Calculated properties

Formula & Space group & System & Theory & Result & experiment \\
\hline
ordered YIn$_{0.5}$Ga$_{0.5}$O$_3$ & #187 & -1% (0001) biaxial strain & DFT-PBEsol & calculated band gap 2.26 eV & - \\
TiWRu$_2$ & #123 & - & PET-OMat-S (machine-learned potential) & formation energy -0.27 eV per atom & - \\
GdAuIn & #189 & shear strain of +4.5% between the [11$\bar{2}$0] and [0001] directions & DFT-PBE & mean distance to the nearest neighbour 2.933 Å; shortest distance from Au to its first shell of neighbours 2.816 Å; longest distance from Au to its first shell of neighbours 3.190 Å & - \\
CoAsP & #61 & - & DFT-PBE & calculated gap between filled and empty bands at the mesh's k-points, which can be wider than the band gap (0 if under 0.1 eV) 0.58 eV & - \\
ordered Hf$_{0.5}$Zr$_{0.5}$ & #164 & - & DFT-PBEsol & density of states within about 0.2 eV of the Fermi level 0.913 states/eV per atom; mean Fermi velocity 3.247 10⁵ m/s & - \\
rutile germanium(IV) oxide & - & -3.6% [001] uniaxial strain, lateral dimensions fixed & PET-OMAD-S (machine-learned potential) & lowest optical phonon at the zone centre (negative if imaginary) 99.07 cm⁻¹ & - \\
lead metastannate & #99 & - & DFT-r2SCAN & calculated band gap 1.97 eV & PbSnO3 (Fd-3m): band gap 2.8 eV (powder, UV-vis diffuse reflectance) \\
BaFe$_2$ZrO$_6$ & #123 & - & revPBE & calculated band gap 0.00 eV & - \\